Simulation summary

Formula & Symmetry & Case & expt. & Theory & Remark & Result \\
\hline
Zr$_{3}$Ti$_{2}$O$_{10}$ & C2/m & - & - & MACE-MPA-0 (machine-learned potential) & - & atomic volume 11.0 Å³/atom \\
CaF2-type CoSi$_{2}$ & - & -2.25% biaxial strain parallel to (110) & - & DFT (PBEsol) & - & frequency of the lowest Γ-point optical mode (negative values denote imaginary frequencies) 339.3 cm⁻¹ \\
Pb₃SSeTe & I4mm & - & - & DFT (PBE) & - & theoretical lowest direct bandgap 0.741 eV \\
TaNbRe$_{2}$ & C2/m & - & - & PET-OMat-S (machine-learned potential) & - & atomic volume 16.5 Å³/atom \\
Y$_{2}$Al$_{2}$GeSi & C2/m & +1.5% biaxial strain parallel to (100) & - & DFT (PBE) & - & largest Si–ligand distance in the first coordination shell 3.068 Å; strain component in the direction normal to (100) -0.531 % \\
YNi$_{2}$Si$_{2}$ & I4/mmm & - & - & r2SCAN+rVV10 & - & electronic density of states near the Fermi level (within about 0.2 eV) 0.583 states/eV per atom \\
B20 RuGe & - & - & band gap 0.15 eV (B20 cubic, ceramic, electrical resistivity) & B3LYP & doubtful: the step to a band edge, which was taken from another method's bands, may not hold here & theoretical E$_{gap}$ 0.99 eV \\
CeNiGa & P-62m & - & - & PET-OMat-S (machine-learned potential) & - & atomic volume 18.4 Å³/atom \\